{"formula": "Pb2GeO4", "sg": "I4/mmm", "xc": "DD-RSH-CAM", "onset of the high-absorption region (α ≥ 10/μm) [eV]": 3.845, "reflectance R at λ = 589 nm [%]": 17.88, "n(589 nm)": 2.465, "absorption index k at 589 nm": 0.000, "n(193 nm)": 2.544, "absorption index k at 193 nm": 1.185}
{"formula": "Mg₄Zn₂Se₅Te", "sg": "No. 156", "xc": "DFT-HSE06", "calculated smallest direct gap [eV]": 1.879}
{"formula": "Pb₇Se₆Te", "sg": "No. 160", "xc": "DFT-r2SCAN", "calculated smallest direct gap [eV]": 1.379}
{"formula": "orthorhombic lanthanum titanium trioxide", "case": "[010]–[001] shear strain: +2.25%", "xc": "PBEsol+DMFT", "largest paramagnetic-state d-shell local moment at long times [μ_B]": 0.466, "largest instantaneous d-shell magnetic moment [μ_B]": 1.353, "quasiparticle mass enhancement 1/Z": 1.876}
{"formula": "AgInSe₂ (AISe)", "sg": "No. 156", "xc": "PET-OMAD-S (machine-learned potential)", "V/N [Å3/atom]": 27.6, "experiment": "AgInSe2 (I-42d): volume = 27.00 Å³/atom (diffraction)"}
{"formula": "LiCuGa₂Se₂S₂", "sg": "No. 5", "xc": "DFT-r2SCAN", "average electron effective mass [m₀]": 0.20}
{"formula": "CaZnAs", "sg": "No. 12", "xc": "DFT-PBEsol", "lowest Γ-point phonon frequency excluding acoustic modes (imaginary reported as negative) [1/cm]": 103.6}
{"formula": "BaNiF₆ (barium hexafluoronickelate(IV))", "sg": "No. 166", "xc": "DFT (LDA)", "V/N [Å3/atom]": 12.5}
{"formula": "AgIn₂PSe₂", "sg": "No. 119", "xc": "vdW-DF-cx", "calculated band-gap energy [eV]": 0.00}
{"formula": "Ca₃SbBrCl₂", "sg": "No. 123", "xc": "DFT-r2SCAN", "elastic constant C13 [GPa]": 11.10, "elastic constant C33 [GPa]": 84.62, "elastic constant C44 [GPa]": 16.90, "Hill-averaged Poisson ratio": 0.230, "polycrystalline longitudinal sound velocity [km s⁻¹]": 4.645, "vt (polycrystal) [km s⁻¹]": 2.752}
{"formula": "Rb₄HfO₄", "sg": "No. 121", "xc": "SevenNet-0+D3(BJ) (machine-learned potential)", "V/N [Å3/atom]": 29.1}
{"formula": "TaNb₂N₃", "sg": "No. 71", "xc": "DFT (LDA)", "density of states within about 0.2 eV of the Fermi energy [states/eV per atom]": 0.467}
{"formula": "ordered BaZn₀.₅Hg₀.₅O₂", "sg": "No. 10", "xc": "DFT-PBEsol", "formation energy [eV atom⁻¹]": -1.83}
{"formula": "WPtNi4Si6", "sg": "P4mm", "xc": "DFT-PBEsol", "V/N [Å3/atom]": 12.4}
{"formula": "C₁₆H₂₄B₂P₂", "sg": "No. 2", "case": "at 0.5 GPa", "xc": "r2SCAN+D3(BJ)", "lattice parameter along the a axis [angstrom]": 6.597, "b-axis lattice constant [angstrom]": 7.477, "lattice constant c [angstrom]": 8.802, "density [g cm⁻³]": 1.269, "mean nearest-neighbour distance [angstrom]": 1.155, "shortest bond length from P to its first coordination sphere [angstrom]": 1.801, "experiment": "C16H24B2P2 (P-1): a = 6.761, b = 7.616, c = 9.075 Å (single crystal, 99 K, single-crystal X-ray diffraction, on the paper's own axes)"}
{"formula": "PtSeO4", "sg": "Cmcm", "case": "at 2.5 GPa", "xc": "DFT-PBEsol", "calculated band-gap energy [eV]": 0.27}
{"formula": "SnO (tin(II) oxide)", "sg": "No. 31", "xc": "CHGNet 0.3.0+D3(BJ) (machine-learned potential)", "V/N [Å3/atom]": 18.7, "experiment": "SnO (P4/nmm): volume = 17.48 Å³/atom (diffraction)"}
{"formula": "chalcopyrite CuBSe₂", "sg": "No. 122", "case": "at 3 GPa", "xc": "DFT-r2SCAN", "average electron effective mass [m₀]": 0.42}
{"formula": "ordered GaSe₀.₅S₀.₅", "sg": "No. 8", "xc": "HSE06+D3", "calculated band-gap energy [eV]": 2.07}
{"formula": "alpha-nickel(II) molybdate", "case": "+2.4% biaxial strain parallel to (001)", "xc": "DFT-HSE06", "remark": "doubtful", "average electron effective mass [m₀]": 3.80}
{"formula": "SrPdCuAsSb", "sg": "No. 129", "xc": "DFT-PBEsol", "formation energy [eV atom⁻¹]": -0.66}
{"formula": "SrCaBeP2", "sg": "Cmc21", "xc": "PET-MAD-S 1.6 (machine-learned potential)", "formation energy [eV atom⁻¹]": -1.10}
{"formula": "L12 trinickel aluminide", "case": "uniaxial strain ε = +1.6% along [111]", "xc": "AM05", "Fermi velocity averaged over the Fermi surface [10⁵ m/s]": 2.032}
{"formula": "Ba₂SnI₆", "sg": "No. 166", "case": "in the unit cell of Sr₂SnI₆", "xc": "DFT-HSE06", "calculated smallest direct gap [eV]": 2.737}